{"formula": "Mg4Cd2TeSe5", "sg": "P1, #1", "case": "-2% uniaxial strain along [001]", "xc": "TPSSh", "calculated bandgap [eV]": 2.6}
{"formula": "CdS", "sg": "P4_2/mnm, #136", "case": "-3.6% uniaxial strain along [110]", "lab value": "unstrained CdS (F-43m): volume = 24.81 Å³/atom (diffraction)", "xc": "r²SCAN+D4", "atomic volume [A^3/atom]": 26}
{"formula": "InSb-I", "case": "+1.5% biaxial strain in the (111) plane", "lab value": "unstrained InSb (F-43m): thermal conductivity = 0.166 W/(cm K), or 16.6 W/(m K) (298 K), thermal conductivity = 16 W/(m K) (300 K, lattice part); unstrained InSb (zincblende, F-43m): thermal conductivity = 18 W/(m K) (298 K)", "xc": "GGA-PBEsol", "lowest optical phonon frequency at Γ (imaginary shown as negative) [cm⁻¹]": 167.7, "isotropic average of the lattice thermal conductivity tensor at room temperature [W/mK]": 13.08, "κ_ph(300 K) perpendicular to the c axis [W/mK]": 13.00, "κ_ph ∥ c at room temperature [W/mK]": 13.24, "mean κ_lat of the monoisotopic crystal at room temperature [W/mK]": 13.16}
{"formula": "InGa3AlAs2Sb3", "sg": "Cm", "xc": "r²SCAN+rVV10", "harmonic mean of the directional hole effective masses [m0]": 0.098, "mixing energy relative to Ga4AlAs2Sb3 and In4AlAs2Sb3 in the Cm structure [meV/atom]": 12.66}
{"formula": "Pt2CoIn", "sg": "P4/mmm, #123", "xc": "HSE", "DOS within ~0.2 eV of E_F [states/eV per atom]": 0.320, "spin polarization near E_F [%]": -41.60, "G_H [GPa]": 62.24, "polycrystalline Young's modulus (Hill) [GPa]": 167.3, "stiffness matrix element C11 [GPa]": 224.4, "stiffness matrix element C12 [GPa]": 158.2}
{"formula": "LaSc2N", "sg": "R-3m", "xc": "HSE", "DOS within ~0.2 eV of E_F [states/eV per atom]": 0.929, "⟨v_F⟩ [10⁵ m/s]": 3.425, "G_H [GPa]": 23.52, "polycrystalline Young's modulus (Hill) [GPa]": 63.12, "stiffness matrix element C11 [GPa]": 154.3, "stiffness matrix element C12 [GPa]": 49.94}
{"formula": "B2 TiCo", "xc": "MS2", "net magnetization [μB per atom]": 0.5}
{"formula": "HgMgC4N4S4", "sg": "I-4, #82", "xc": "DD-r²SCANH", "calculated bandgap [eV]": 4.9}
{"formula": "SrAgSn3", "sg": "I4mm, #107", "xc": "r²SCAN", "remark": "without LO-TO splitting", "ω_max(Γ) [cm⁻¹]": 171}
{"formula": "Na2LaSbTe4", "sg": "P2/m, #10", "xc": "r²SCAN", "calculated direct gap E_g,dir [eV]": 1.539}
{"formula": "Sc2AlN3", "sg": "C2/m, #12", "case": "on the lattice of Sc2GaN3", "xc": "HSE", "calculated bandgap [eV]": 1.4}
{"formula": "2H-WSe2", "case": "+1% uniaxial strain along [11-20], other dimensions held", "lab value": "unstrained WSe2 (layer-type, P63/mmc): band gap = 1.2 eV", "xc": "HSEsol", "calculated bandgap [eV]": 1.4}
{"formula": "CaLi2As2", "sg": "P-3m1, #164", "xc": "HSE", "remark": "doubtful: it includes the strain energy of another functional's geometry", "formation energy [eV per atom]": -0.6}
{"formula": "Rb2RuO2Cl4", "sg": "I4/mmm", "case": "on the lattice of Cs2RuO2Cl4", "xc": "GGA-PBEsol", "average electronic part of the relative permittivity": 2.781, "long-wavelength refractive index n_∞ averaged over polarisation directions": 1.668}
{"formula": "ZrN", "sg": "P-62m, #189", "case": "+1.2% biaxial strain in the (0001) plane", "xc": "HSE", "DOS within ~0.2 eV of E_F [states/eV per atom]": 0.581, "E_strained − E_unstrained [meV/atom]": 5.285, "direction-averaged in-plane stress σ_ip (positive for tension) [GPa]": 4.996}
{"formula": "Cs2HfCl4Br2", "sg": "I4/mmm, #139", "xc": "HSE", "calculated direct gap E_g,dir [eV]": 4.921}
{"formula": "Cd2SSe", "sg": "I-42d", "xc": "PET-OMat-S (machine-learned potential)", "formation energy [eV per atom]": -0.6}
{"formula": "Heusler MnCo2Si", "sg": "Fm-3m, #225", "case": "-1% biaxial strain in the (001) plane", "xc": "GGA-PBEsol", "remark": "without LO-TO splitting", "ω_max(Γ) [cm⁻¹]": 332}
{"formula": "Ag2ZnGeS2Te2", "sg": "Fmm2", "xc": "r²SCAN", "density [g/cm^3]": 5.413, "mean nearest-neighbour (NN) spacing [Å]": 2.442, "length of lattice vector a [Å]": 7.915, "unit cell dimension b [Å]": 8.431, "cell parameter along the c axis [Å]": 12.38, "average of the 4 shortest interatomic distances from the Zn site [Å]": 2.539}
{"formula": "MgPbTi2O6", "sg": "Pmm2", "xc": "GGA-PBEsol", "remark": "doubtful", "conduction-band effective mass [m0]": 0.92}
{"formula": "BaAgO2", "sg": "Cmmm, #65", "xc": "HSE", "DOS within ~0.4 eV of E_F [states/eV per atom]": 0.132}
{"formula": "ZrHfZn4", "sg": "F-43m, #216", "xc": "GGA-PBEsol", "lowest optical phonon frequency at Γ (imaginary shown as negative) [cm⁻¹]": 102.3}
{"formula": "Nb4AlSiN2", "sg": "P-6m2, #187", "xc": "r²SCAN", "DOS within ~0.2 eV of E_F [states/eV per atom]": 0.381}
{"formula": "CsRbAu2Br2F4", "sg": "Cm, #8", "xc": "r²SCAN", "remark": "doubtful: it relaxed to a cell whose proportions differ from the given one's by over 8%", "formation energy [eV per atom]": -1.6}